HSE12 run on rhombohedral Sb [R-3m, #166], biaxially strained by +1% in the (11-20) plane, cell otherwise fixed (remark: without LO-TO splitting) finished: highest phonon wavenumber at q = 0 (without LO–TO splitting) = 173 1/cm [experimental value: unstrained Sb (rhombohedral beta-phase (grey arsenic type), R-3m): highest zone-centre phonon 149.2 cm⁻¹ (Raman spectroscopy)]
SCAN+rVV10 run on MoNiCu [P-6m2] finished: mean density of states in a window of roughly ±0.2 eV centred on EF = 0.354 states/eV per atom, mean magnitude of the group velocity on the Fermi surface = 4.860 10⁵ m/s
rev-vdW-DF2 run on Cs3Bi2Br9 perovskite, biaxially strained by +3% in the (0001) plane, cell otherwise fixed finished: elastic strain energy = 6.077 meV per atom, mean biaxial stress (tension positive) = 0.738 GPa
GGA-PBEsol run on MgPb3Se3Te [R3m], on the lattice of CdPb3Se3Te finished: softest optical mode frequency at q = 0 (negative if unstable) = 31.70 1/cm
GGA-PBEsol run on Zn4SnSe5 [I4/mmm, #139] finished: mean density of states in a window of roughly ±0.2 eV centred on EF = 0.210 states/eV per atom
QSGW run on rhombohedral LaAlO3 [R-3c, #167], under +2.25% shear between [1-100] and [11-20] finished: calculated smallest valence-to-conduction band gap at the same k-point = 6.149 eV [experimental value: unstrained LaAlO3 (perovskite, R-3c): band gap 5.6 eV]
HSEsol run on Y2NiZnSi2 [Pmm2, #25], external pressure of 5 GPa finished: calculated band-gap energy = 0.00 eV
LAK run on rhombohedral Al4C3, +2.4% strain along the [11-20] axis, no transverse cell relaxation finished: calculated band-gap energy = 1.66 eV [experimental value: unstrained Al4C3 (R-3m): band gap 3.0 eV (approximate value)]
PET-OMat-S+D3(BJ) (machine-learned potential) run on MgB2SeS3 [Cm, #8], (100) in-plane biaxial strain of +2.25% finished: elastic strain energy = 6.107 meV per atom, mean biaxial stress (tension positive) = 2.475 GPa
r²SCAN run on SrZn2In [F-43m, #216] (remark: doubtful) finished: mean magnitude of the group velocity on the Fermi surface = 10.41 10⁵ m/s
PBEsol+D3(BJ) run on N [P42/mnm] (remark: without LO-TO splitting) finished: highest phonon wavenumber at q = 0 (without LO–TO splitting) = 2439 1/cm [experimental value: N2 (Pa-3): highest zone-centre phonon 2328 cm⁻¹ (Raman)]
LDA run on CdSiP2 [I-42d, #122], +3.6% strain along the [110] axis, no transverse cell relaxation finished: calculated smallest valence-to-conduction band gap at the same k-point = 1.113 eV [experimental value: unstrained CdSiP2 (chalcopyrite, I-42d): smallest direct gap 2.75 eV (300 K, A, B, C transitions unresolved, electroreflectance)]
HSE run on FeCo4Mn [P3m1, #156] finished: heat of formation = 0.02 eV/atom
WC run on Sn3GeS8 [C2, #5] (remark: doubtful: it includes the strain energy of another functional's geometry) finished: heat of formation = -0.32 eV/atom
LDA run on Ta2TiN3 [Cm, #8] finished: mean density of states in a window of roughly ±0.2 eV centred on EF = 0.534 states/eV per atom
rVV10 run on Au2P2SeS3 [P1, #1] finished: heat of formation = -0.12 eV/atom
r²SCAN run on InGa4Sb5 [I-4m2] (remark: without LO-TO splitting) finished: highest phonon wavenumber at q = 0 (without LO–TO splitting) = 223 1/cm
CHGNet 0.3.0 (machine-learned potential) run on NbPt3 [Pm-3m, #221], biaxially strained by +1% in the (001) plane, cell otherwise fixed finished: elastic strain energy = 4.537 meV per atom, mean biaxial stress (tension positive) = 4.885 GPa
r²SCAN run on K2Mg2Si2O7 [P-31m, #162], external pressure of 3 GPa finished: softest optical mode frequency at q = 0 (negative if unstable) = 145.9 1/cm
GGA-PBEsol run on MgSe [R3m, #160], uniaxial strain ∥ [1-100]: -0.8% finished: V/N = 26.1 Å³/atom
PET-OMAD-S (machine-learned potential) run on TaTiMoP3 [R3, #146] finished: heat of formation = -1.02 eV/atom
r²SCAN run on Sr4MgO5 [I4/mmm, #139] finished: density = 4.742 g/cm3, average nearest-neighbor distance ⟨dNN⟩ = 2.346 Å, lattice constant a = 3.582 Å, length of lattice vector c = 24.83 Å, mean bond length between the Mg site and its 6 nearest neighbours = 2.403 Å
optPBE-vdW run on ZrTiPd [P4/nmm, #129], biaxially strained by +1.6% in the (001) plane, cell otherwise fixed finished: mean density of states in a window of roughly ±0.2 eV centred on EF = 0.884 states/eV per atom, elastic strain energy = 7.110 meV per atom, mean biaxial stress (tension positive) = 4.128 GPa
r²SCAN run on CdGa2S4 [P-42m, #111] finished: average electron effective mass = 0.23 m₀ [experimental value: CdGa2S4 (I-4): electron mass 0.21 m_e (single crystal, along c, 10 K, analysis of measured exciton spectra)]
r²SCAN run on Co4N [Pm-3m], -1.5% biaxial strain in the (111) plane finished: lattice constant a = 3.691 Å, density = 8.252 g/cm3, average nearest-neighbor distance ⟨dNN⟩ = 1.992 Å, shortest Co–neighbor distance in the first coordination shell = 1.846 Å, distance from Co to its farthest first-shell neighbor = 2.640 Å, lattice strain Δd/d0 of the (111) planes = 1.910 % [experimental value: unstrained Co4N (Pm-3m): a = 3.738 Å]
optPBE-vdW run on Cs2H6GeO6 [R-3, #148] finished: elastic tensor component C33 = 17.13 GPa, elastic tensor component C44 = 6.16 GPa, Poisson's ratio νH in the Hill approximation = 0.385, longitudinal wave velocity of the polycrystalline aggregate = 2.622 km s⁻¹, isotropic aggregate VS = 1.132 km s⁻¹, elastic Debye temperature θD = 162.6 K
GGA-PBEsol run on Sn4Se5S3 [Cm, #8] finished: isotropic aggregate VS = 2.093 km s⁻¹, elastic Debye temperature θD = 235.7 K
PET-OMat-S (machine-learned potential) run on KRbCrH5 [Pmmm, #47] (remark: not the ground state) finished: isotropic shear modulus μ (Hill approximation) = 12.07 GPa, E_Hill = 29.82 GPa, frequency of the highest optical mode at Γ in the computed cell = 1501 1/cm, enthalpy of mixing ΔH_mix from the P4/mmm end members Rb2CrH5 and K2CrH5 = 0.168 meV per atom, Poisson's ratio νH in the Hill approximation = 0.236, longitudinal wave velocity of the polycrystalline aggregate = 4.003 km s⁻¹
WC run on PMCA Cu2ZnSnS4 finished: mean density of states in a window of roughly ±0.4 eV centred on EF = 0.162 states/eV per atom
GGA-PBEsol run on K2Na2SeTe [P4mm, #99] finished: V/N = 31.1 Å³/atom
WC run on RuB [P-6m2], +2.4% biaxial strain in the (11-20) plane finished: mean density of states in a window of roughly ±0.2 eV centred on EF = 0.287 states/eV per atom, mean magnitude of the group velocity on the Fermi surface = 6.357 10⁵ m/s
HSE run on Y2PtCu [Fm-3m] (remark: doubtful: it includes the strain energy of another functional's geometry) finished: heat of formation = -0.86 eV/atom